Simulation summary

| formula | symmetry | case | theory | result | experiment |
|---|---|---|---|---|---|
| MgPt2Cd | P4/mmm | - | DFT-PBEsol | bulk resistivity at room temperature 3.6 uOhm cm | - |
| Sc2CuH | I-4m2 | - | DFT-r2SCAN | density 4.26 g/cm^3; decomposition energy (negative if stable) 47 meV atom⁻¹; crystal binding energy relative to isolated atoms 3.95 eV/atom; electronic density of states at the Fermi level N(EF) 0.54 per eV per atom | - |
| RbBaOF | P4/mmm | - | r²SCAN+rVV10 | mean atomic volume 21.2 A^3/atom | - |
| RbNi2Se3 | R-3m | - | DFT-r2SCAN | electronic contribution to the dielectric constant 12.69 | - |
| Zn4Al4Mo3O16 | P6_3mc | - | DFT-HSE06 | calculated VBM–CBM gap 2.96 eV | - |
| ZrSn2S6 | P-3m1 | - | DFT-r2SCAN | mean atomic volume 24.2 A^3/atom | - |
| CsAlH5As3O12 | Cc | - | DFT-r2SCAN | mean atomic volume 11.8 A^3/atom | volume 11.69 Å³/atom (293 K, diffraction) |
| Cs2AuF | Cmcm | - | G₀W₀@r²SCAN (with r²SCAN's spin-orbit coupling added) | calculated minimum direct band gap (G0W0+SOC) 3.99 eV; calculated Eg,dir − Eg (G0W0+SOC) 0.07 eV | - |
| BaAl2Si2 | I4/mmm | compare: structure | LDA against the same structure | ΔE (LDA) relative to the lower-lying structure reported for this attempt -4 meV atom⁻¹ | - |
| NaAlH4 | I-4 | - | DFT-r2SCAN | density 1.01 g/cm^3; crystal binding energy relative to isolated atoms 2.49 eV/atom | NaAlH4 (phase not stated): density 1.28 g/cm³ (experimental density, tetragonal) |
| KPb2Cl5 | I4/mcm | - | r²SCAN+rVV10 | density 4.89 g/cm^3; decomposition energy (negative if stable) 13 meV atom⁻¹; crystal binding energy relative to isolated atoms 3.39 eV/atom | KPb2Cl5 (monoclinic, P21/c): density 4.629 g/cm³ |
| Zn3WN4 | Pmn21 | - | DFT-r2SCAN | density 7.43 g/cm^3; decomposition energy (negative if stable) -188 meV atom⁻¹; crystal binding energy relative to isolated atoms 4.36 eV/atom | - |
| Tl4As2O7 | P-3m1 | - | DFT-r2SCAN | mean atomic volume 18.1 A^3/atom | - |
| cubic Laves phase HfZn2 | - | - | DFT-r2SCAN | density 10.62 g/cm^3; decomposition energy (negative if stable) -45 meV atom⁻¹; crystal binding energy relative to isolated atoms 3.39 eV/atom; electronic density of states at the Fermi level N(EF) 0.45 per eV per atom | - |
| Sr2Hg2PbBi | P3m1 | spin-unpolarized | DFT-r2SCAN | mean atomic volume 32.2 A^3/atom | - |
| Sc4Se5 | I4/m | - | r²SCAN, for the best-conducting or the mean polarisation | lowest plasmon energy for the most conductive or the average polarisation 1.49 eV | - |
| PbSbF5 | Imm2 | - | DFT-HSE06 | calculated VBM–CBM gap 4.07 eV | - |
| CsPdSn | P21/m | - | DFT-r2SCAN | density 5.76 g/cm^3; crystal binding energy relative to isolated atoms 3.11 eV/atom; electronic density of states at the Fermi level N(EF) 0.21 per eV per atom | - |
| ThIr2Si2 | I4/mmm | - | DFT-r2SCAN | mean atomic volume 17.1 A^3/atom | - |
| Hg3SnF6 | R-3 | - | DFT-HSE06 | calculated VBM–CBM gap 2.99 eV | - |
| Cu7Sn | Fm-3m | - | r²SCAN, from the optical spectrum | plasma frequency ωp of the free electrons 6.50 eV | - |
| NaSrRh4B4 | F222 | - | linear response in r²SCAN | dimensionless e-ph coupling constant 0.27 | - |
| ThRhSi | I4_1md | - | DFT-r2SCAN | density 9.64 g/cm^3; decomposition energy (negative if stable) 18 meV atom⁻¹; crystal binding energy relative to isolated atoms 6.40 eV/atom; electronic density of states at the Fermi level N(EF) 0.64 per eV per atom | - |
| HfBrCl4 | P-1 | - | optB86b-vdW | calculated direct band gap 2.04 eV | - |